| Compound | Space group | System | Theory | Result | expt. |
|---|---|---|---|---|---|
| ZrTi5NbN7 | Cm | - | r2SCAN | unit-cell parameter a 10.12 Å; length of lattice vector b 3.054 Å; unit cell dimension c 9.156 Å | - |
| hexagonal FeCo5 | P-62m | point defect Mn_Fe, 1/6 substitution | r2SCAN | unit-cell parameter a 4.282 Å; unit cell dimension c 4.104 Å; average nearest-neighbor distance at the 12-coordinate dopant site 2.520 Å; relative change in mean atomic volume 0.619 % | - |
| hexagonal Ca3PdAl3Ge2 | P-62m | - | r2SCAN | unit-cell parameter a 6.964 Å; unit cell dimension c 4.370 Å; density 4.096 g/cm³; average distance from each atom to its closest neighbor 2.803 Å; avg. distance from Ca to its 15 NNs 3.291 Å | - |
| orthorhombic VPtB | Cmcm | - | r2SCAN | unit-cell parameter a 3.118 Å; length of lattice vector b 14.71 Å; unit cell dimension c 2.930 Å; density 12.70 g/cm³; average distance from each atom to its closest neighbor 2.079 Å; separation of the closest pair of atoms 1.722 Å | - |
| Cu2MoSe4 | - | vanadium incorporated on the molybdenum sublattice in a sheet, 1/4 substitution | r2SCAN | unit-cell parameter a 5.535 Å; vertical distance between the top and bottom atoms 2.809 Å; average nearest-neighbor distance at the 4-coordinate dopant site 2.304 Å; change in the in-plane area per atom -0.342 % | - |
| rhombohedral TiMo4 | R-3m | - | r2SCAN | unit-cell parameter a 4.444 Å; unit cell dimension c 13.70 Å; density 9.179 g/cm³; average distance from each atom to its closest neighbor 2.699 Å; separation of the closest pair of atoms 2.685 Å | - |
| MgWPt2 | P4/mmm | Ag substituting for Mg, 1 in 8 | r2SCAN | unit-cell parameter a 2.803 Å; unit cell dimension c 7.891 Å; average nearest-neighbor distance at the 12-coordinate dopant site 2.824 Å; relative change in mean atomic volume 0.275 % | - |
| tetragonal TiAu2 | I4/mmm | point defect Mg_Ti, 20% Mg doping | r2SCAN | unit-cell parameter a 3.448 Å; unit cell dimension c 8.538 Å; average nearest-neighbor distance at the 10-coordinate dopant site 2.864 Å; relative change in mean atomic volume 0.300 % | - |
| wurtz-kesterite Li2ZnSnS4 | - | point defect Pb_Li (site 1 of 2), 1/8 substitution | r2SCAN | unit-cell parameter a 6.430 Å; length of lattice vector b 6.824 Å; unit cell dimension c 10.37 Å; average nearest-neighbor distance at the 4-coordinate dopant site 2.823 Å; relative change in mean atomic volume 4.761 % | - |
| L12 PtNi3 | Pm-3m | Si substituting for Ni, 1 in 24 | PBEsol | unit-cell parameter a 3.601 Å; average nearest-neighbor distance at the 12-coordinate dopant site 2.541 Å; relative change in mean atomic volume -0.010 % | - |
| rhombohedral Sb3Se4 | R-3m | - | r²SCAN+D3(BJ) | unit-cell parameter a 4.199 Å; unit cell dimension c 37.17 Å | - |
| orthorhombic Ta2W3Mo3 | Pmm2 | point defect Nb_Mo (next to 4 Mo, 2 Ta and 2 W), 1/12 substitution | r2SCAN | unit-cell parameter a 3.196 Å; length of lattice vector b 4.507 Å; unit cell dimension c 9.053 Å; average nearest-neighbor distance at the 8-coordinate dopant site 2.764 Å; relative change in mean atomic volume 0.374 % | - |
| monoclinic HfNb2C2 | C2/m | point defect W_Nb, 1/14 substitution | r2SCAN | unit-cell parameter a 5.411 Å; length of lattice vector b 9.866 Å; unit cell dimension c 3.218 Å; average nearest-neighbor distance at the 4-coordinate dopant site 2.136 Å; relative change in mean atomic volume -0.598 % | - |
| triclinic CaSi2O5 | - | - | HSE06 | unit-cell parameter a 6.559 Å; length of lattice vector b 7.240 Å; unit cell dimension c 7.557 Å | a = 7.243, b = 7.546, c = 6.501 Å (single crystal, single-crystal X-ray diffraction, on the paper's own axes) |
| monoclinic PtPdNi2Ge4 | Pm | point defect Zn_Pt, 1/4 substitution | r2SCAN | unit-cell parameter a 5.533 Å; length of lattice vector b 3.540 Å; unit cell dimension c 6.060 Å; average nearest-neighbor distance at the 10-coordinate dopant site 2.716 Å; relative change in mean atomic volume 0.362 % | - |
| orthorhombic CaCu2In | Pmma | - | r2SCAN | unit-cell parameter a 5.151 Å; length of lattice vector b 4.102 Å; unit cell dimension c 7.226 Å; density 6.135 g/cm³; average distance from each atom to its closest neighbor 2.657 Å; separation of the closest pair of atoms 2.522 Å | - |
| rhombohedral Ti8C4N3O | R-3m | point defect Cl_C (site 1 of 2), 1/8 substitution | r2SCAN | unit-cell parameter a 6.116 Å; unit cell dimension c 14.99 Å; average nearest-neighbor distance at the 6-coordinate dopant site 2.332 Å; relative change in mean atomic volume 2.901 % | - |
| Sn2Ge3STe4 | Cm | - | r2SCAN | unit-cell parameter a 7.735 Å; length of lattice vector b 20.83 Å; unit cell dimension c 4.569 Å | - |
| monoclinic AlSnTe | C2/m | - | rVV10 | unit-cell parameter a 7.555 Å; length of lattice vector b 4.373 Å; unit cell dimension c 12.52 Å; density 4.478 g/cm³; average distance from each atom to its closest neighbor 2.710 Å; avg. distance from Al to its 4 NNs 2.753 Å | - |
| cubic IrSn2 | Fm-3m | point defect Li_Sn, 1/16 substitution | r2SCAN | unit-cell parameter a 6.344 Å; average nearest-neighbor distance at the 4-coordinate dopant site 2.831 Å; relative change in mean atomic volume -0.825 % | - |
| wurtzite-stannite Cu2CdSiS4 | - | point defect Ca_Cd, 1/4 substitution | r2SCAN | unit-cell parameter a 7.754 Å; length of lattice vector b 6.402 Å; unit cell dimension c 6.226 Å; average nearest-neighbor distance at the 4-coordinate dopant site 2.704 Å; relative change in mean atomic volume 1.071 % | - |
| CuIn3P2Te2 | P-4m2 | Ge substituting for P, 1 in 8 | r2SCAN | unit-cell parameter a 4.280 Å; unit cell dimension c 12.28 Å; average nearest-neighbor distance at the 4-coordinate dopant site 2.583 Å; relative change in mean atomic volume 0.657 % | - |
| monoclinic Ca5MgS6 | C2/m | point defect In_Ca (site 1 of 3), 20% In doping | r2SCAN | unit-cell parameter a 6.909 Å; length of lattice vector b 11.91 Å; unit cell dimension c 6.899 Å; average nearest-neighbor distance at the 6-coordinate dopant site 2.861 Å; relative change in mean atomic volume 0.444 % | - |
| orthorhombic UScS3 | Cmcm | point defect Sb_S (site 1 of 2), 5.56% Sb doping | PBEsol | unit-cell parameter a 3.674 Å; length of lattice vector b 12.07 Å; unit cell dimension c 9.019 Å; average nearest-neighbor distance at the 4-coordinate dopant site 2.890 Å; relative change in mean atomic volume 1.907 % | - |
| tetragonal IrRh6Zn | P4/mmm | - | r2SCAN | unit-cell parameter a 3.800 Å; unit cell dimension c 7.618 Å | - |
| tetragonal Pd4Te | P-421c | - | r2SCAN | unit-cell parameter a 5.450 Å; unit cell dimension c 5.780 Å; density 10.70 g/cm³; average distance from each atom to its closest neighbor 2.597 Å; separation of the closest pair of atoms 2.597 Å | Pd4Te (primitive cubic): density = 11.4 g/cm³ (pycnometry) |
| β-Ti3Au | - | point defect W_Au, 12.5% W doping | r2SCAN | unit-cell parameter a 5.088 Å; average nearest-neighbor distance at the 12-coordinate dopant site 2.811 Å; relative change in mean atomic volume 0.225 % | - |
| orthorhombic YAgHfS4 | Imma | point defect Ta_Hf, 25% Ta doping | r2SCAN | unit-cell parameter a 7.447 Å; length of lattice vector b 7.919 Å; unit cell dimension c 10.97 Å; average nearest-neighbor distance at the 6-coordinate dopant site 2.492 Å; relative change in mean atomic volume -1.371 % | - |
| tetragonal MgFeIr2 | P4/mmm | point defect Ru_Fe, 1/8 substitution | PBEsol | unit-cell parameter a 2.739 Å; unit cell dimension c 7.397 Å; average nearest-neighbor distance at the 12-coordinate dopant site 2.629 Å; relative change in mean atomic volume 0.628 % | - |
| rhombohedral RbEuS2 | R-3m | point defect Sb_S, 1/14 substitution | PBEsol | unit-cell parameter a 4.294 Å; unit cell dimension c 22.39 Å; average nearest-neighbor distance at the 3-coordinate dopant site 2.517 Å; relative change in mean atomic volume 7.375 % | - |
| cubic YGa3 | Pm-3m | - | r2SCAN | unit-cell parameter a 4.245 Å | - |
| L12 Ni3Fe | Pm-3m | point defect Ge_Fe, 1/8 substitution | r2SCAN | unit-cell parameter a 3.517 Å; average nearest-neighbor distance at the 12-coordinate dopant site 2.506 Å; relative change in mean atomic volume 0.296 % | - |